According to r²SCAN+rVV10, PbCl2 (space group Fm-3m) has a calculated density of 5.48 g/cm³, an E_compound − E_competing phases of 34 meV atom⁻¹ and an E_coh of 3.34 eV/atom. As measured, PbCl2 (Pnma) has a cohesive energy of 2.7 eV per atom. As measured, PbCl2 (orthorhombic, Pnma) has a density of 5.98 g/cm³ (298 K).
At the r2SCAN meta-GGA level, Si3Ta4 (space group P6/mmm, no. 191) shows a formation enthalpy of -0.21 eV/atom.
According to r²SCANh, CsLiMoO4 (space group Cc) has a calculated band-gap energy of 5.91 eV. Measurements on CsLiMoO4 (F-43m) find an optical gap of 4.2 eV (single crystal, optical absorption edge).
At the r2SCAN meta-GGA level, AlEu2O6Ta (space group R-3, no. 148) shows a mean atomic volume of 11.7 Å^3/atom.
According to r2SCAN meta-GGA, Ca2FeReO6 (space group P21/c) has a formation enthalpy of -2.38 eV/atom.
At the r²SCAN+rVV10 level, Na5Te3 (space group Fmmm, no. 69) shows a calculated density of 3.14 g/cm³, an E_compound − E_competing phases of 83 meV atom⁻¹ and an E_coh of 2.60 eV/atom.
At the r2SCAN meta-GGA level, KSe6U2 (space group Immm, no. 71) (remark: the magnetic order is undecided) shows a site magnetic moment (max.) of 2.02 μ_B, a spontaneous magnetization of 0.19 T, an absolute spin polarisation at the Fermi level of 25 % and a ferromagnetic stabilization energy relative to the lowest competing magnetic order of 0.0 meV per magnetic atom.
At the DFT (PBE) level, EuLu2ZnAl2 (space group I4/mmm) shows a site magnetic moment (max.) of 6.79 μ_B, a spontaneous magnetization of 0.00 T, an absolute spin polarisation at the Fermi level of 0.0 % and a ferromagnetic stabilization energy relative to the lowest competing magnetic order of -11 meV per magnetic atom.
At the DFT (PBE) level, BaIr5P2V (space group P4/mmm, no. 123) shows a calculated band-gap energy of 0.00 eV.
At the r2SCAN meta-GGA level, InNbRh2 (space group Fm-3m, no. 225) shows a formation enthalpy of -0.44 eV/atom.
According to r2SCAN meta-GGA, Rb2B11C (space group P4mm) has a mean atomic volume of 10.7 Å^3/atom.
According to r2SCAN meta-GGA, GdRu2Si2 (space group I4/mmm) has a site magnetic moment (max.) of 7.10 μ_B, a spontaneous magnetization of 1.00 T, an absolute spin polarisation at the Fermi level of 13 % and a ferromagnetic stabilization energy relative to the lowest competing magnetic order of 5 meV per magnetic atom. When it is measured, the ordered moment is 6.98 μB (for Gd, at 5 K, by neutron diffraction, on a powder) and the saturation moment per atom is 1.4 μB (ThCr2Si2-type tetragonal, forced ferromagnetic, single crystal, 5 K, magnetization).
According to r2SCAN meta-GGA, Ag2CsF5 (space group C2/c, no. 15) has a site magnetic moment (max.) of 0.42 μ_B, a spontaneous magnetization of 0.00 T and a ferromagnetic stabilization energy relative to the lowest competing magnetic order of -49.9 meV per magnetic atom.
According to r²SCAN+rVV10, F5MnRb2 (space group P4/mmm, no. 123) has a mean atomic volume of 18.2 Å^3/atom.
At the r2SCAN meta-GGA level, MnRu2Te (space group Fm-3m, no. 225) shows a formation enthalpy of 0.00 eV/atom.
At the DFT (PBE) level, BS3SnTi5 (space group P63mc, no. 186) shows a formation enthalpy of -1.10 eV/atom.
According to r²SCAN+rVV10, Mn2Pb15Se3 (space group R-3m, no. 166) has a formation enthalpy of -0.19 eV/atom.
At the r2SCAN meta-GGA level, HgInPd2 (space group Fm-3m, no. 225) shows a mismatch between the occupied parts of the Pd d band and the copper d band of 0.06 eV.
According to HSE06 hybrid DFT, O6SbScSr2 (space group C2/m, no. 12) has a net magnetization of 0.00 μB/atom.
At the r2SCAN meta-GGA level, As4BaCaMn4 (space group P4/mmm, no. 123) shows a net magnetization of 0.00 μB/atom.
According to r2SCAN meta-GGA, Ba3CoS5 (space group I4/mcm, no. 140) has a formation enthalpy of -1.69 eV/atom.
According to r2SCAN meta-GGA, Mn2B (dimanganese boride) (space group Pnma, no. 62) has a formation enthalpy of -0.20 eV/atom. Experiment gives Mn2B (tetragonal, I4/mcm) a formation enthalpy of -91.6 kJ/mol, or -0.316 eV/atom (298 K).
According to r2SCAN meta-GGA, TaMn6Ir6 (space group I4/mmm) has a net magnetization of 0.00 μB/atom.
According to r2SCAN meta-GGA, Cl4CrCu (space group P1, no. 1) has a net magnetization of 0.50 μB/atom.
At the r²SCAN+rVV10 level, Bi4Te3 (space group P-3m1, no. 164) shows a calculated density of 7.95 g/cm³, an E_compound − E_competing phases of 30 meV atom⁻¹, an E_coh of 2.70 eV/atom and a DOS at the Fermi level of 0.00 per eV per atom. In the lab, Bi4Te3 (pilsenite, R-3m) shows a density of 8.45 g/cm³.
According to r2SCAN meta-GGA, Co2F7 (space group P21, no. 4) has a formation enthalpy of -1.95 eV/atom.
At the r²SCAN+U level, CoLiO7P2 (space group P1, no. 1) shows a site magnetic moment (max.) of 3.09 μ_B, a spontaneous magnetization of 0.00 T and a ferromagnetic stabilization energy relative to the lowest competing magnetic order of -16 meV per magnetic atom.
At the r2SCAN meta-GGA level, Ca5Mn2O8 (space group Immm, no. 71) shows a mean atomic volume of 13.3 Å^3/atom.
According to r2SCAN meta-GGA, CsAcMgPoTe2 (space group Cmcm) has a net magnetization of 0.00 μB/atom.
At the r²SCAN+rVV10 level, Cs2CeCl6 (cesium hexachlorocerate(IV)) (space group P-3m1, no. 164) shows a calculated density of 3.60 g/cm³, an E_compound − E_competing phases of -90 meV atom⁻¹ and an E_coh of 3.96 eV/atom.
According to r2SCAN meta-GGA, Ir2NiSi (space group Pnma, no. 62) has a formation enthalpy of -0.41 eV/atom.
According to HSE06 hybrid DFT, monoclinic terbium niobate (remark: 4f levels left out) has a calculated band-gap energy of 5.33 eV.